DFT results

GGA-PBEsol gives cubic WFeF6 (space group Fm-3m) a net spin moment of 0.25 μB/atom.
OFR2 gives orthorhombic Mn5Si (space group Cmmm) (at 4 GPa) a net spin moment of 0.51 μB/atom.
r²SCAN gives trigonal Er2CaS3 (space group P-3m1) a net spin moment of 0.80 μB/atom.
LDA gives hexagonal Zn3V (space group P63/mmc) a net spin moment of 0.16 μB/atom.
HSE06 predicts that cubic RuMn2Si (space group F-43m) has a net spin moment of 2.00 μB/atom.
LDA predicts that VFeCoGa (space group F-43m) (+1.6% biaxial strain in the (001) plane) has a net spin moment of 0.21 μB/atom.
PBEsol+SOC gives rhombohedral VAlCl6 (space group R-3) a net spin moment of 0.25 μB/atom.
GGA-PBEsol gives ZrTiCo6Al4 (space group I4/mmm) a net spin moment of 0.08 μB/atom.
PBEsol+SOC gives Co3PdN (space group Pm-3m) a net spin moment of 1.01 μB/atom.
LDA predicts that tetragonal MoCs2F5 (space group P4/mmm) (+1.5% biaxial strain in the (001) plane, other dimensions held) (remark: not the ground state) has a net spin moment of 0.38 μB/atom.
SOGGA gives FePt2Hg (space group P4/mmm) a net spin moment of 0.88 μB/atom.
r²SCAN gives hexagonal NiPtCo4 (space group P6/mmm) (at 6 GPa) a net spin moment of 1.51 μB/atom.
HSE06 predicts that hexagonal iron monogermanide (+3% biaxial strain in the (10-10) plane) has a net spin moment of 1.37 μB/atom. In experiments on FeGe (P213), the net moment is 0.5 μB/atom (on a bulk sample).
HSE06 predicts that tetragonal CuSO4 (cupric sulfate) (space group I-4) has a net spin moment of 0.17 μB/atom.
r²SCAN predicts that CrFe4Co (space group F-43m) (on the lattice of CrFe4Pd) has a net spin moment of 2.62 μB/atom.
r²SCAN predicts that rhombohedral BiYMn2O6 (space group R3) (on the lattice of Mg2YBiO6) has a net spin moment of 0.80 μB/atom.
r²SCAN gives MnCo5Pt2 (space group I4/mmm) a net spin moment of 1.77 μB/atom.
WC predicts that tetragonal Mn2Sc3Mg (space group P4/mmm) has a net spin moment of 0.51 μB/atom.
SCAN+rVV10 gives orthorhombic VHf3CN3 (space group Pmmm) (remark: doubtful) a net spin moment of 0.28 μB/atom.
HSE06 predicts that monoclinic GeCu2O4 (space group C2/c) (-1.2% uniaxial strain along [100]) has a net spin moment of 0.00 μB/atom.
GGA-PBEsol predicts that tetragonal MoZrSi6 (space group P4/mmm) has a net spin moment of 0.03 μB/atom.
HSE06 predicts that rhombohedral GaMn2B6 (space group R-3m) (on the lattice of Al2GaB6) has a net spin moment of 0.91 μB/atom.
HSE06 predicts that LuCoPO (space group P4/nmm) (-1.5% biaxial strain in the (001) plane) has a net spin moment of 0.16 μB/atom.
LDA (VWN) gives Ni5Pb (space group R32) a net spin moment of 0.00 μB/atom.
r²SCAN predicts that Ti2NiSi (space group P4/mmm) (on the lattice of V2NiSi) has a net spin moment of 0.00 μB/atom.
r2SCAN+SOC predicts that hexagonal FeSi (iron monosilicide) (space group P6/mmm) has a net spin moment of 0.68 μB/atom. When FeSi (phase not stated) is measured, the saturation moment per atom is 0.1 μB (5 K, disordered alloy, per Fe atom, magnetisation measurements).
PBEsol+U gives rhombohedral IrLu2MgO6 (space group R-3) (on the lattice of MgLu2CoO6) a net spin moment of 0.06 μB/atom.
r2SCAN+rVV10 predicts that monoclinic CoMnP4 (space group P2/m) (on the lattice of MnRuP4) has a net spin moment of 0.18 μB/atom.
HISS gives trigonal In3Co2 (space group P-3m1) a net spin moment of 0.78 μB/atom.
GGA-PBEsol predicts that cubic ZnCo2Nb (space group Fm-3m) (+2.4% biaxial strain in the (001) plane, other dimensions held) has a net spin moment of 0.25 μB/atom.
HSE06 predicts that TiZrVSe6 (space group R3) (on the lattice of TiZrSnSe6) has a net spin moment of 0.16 μB/atom.
AM05 predicts that θ-MnN (space group I4/mmm) (+3% uniaxial strain along [110]) has a net spin moment of 0.00 μB/atom.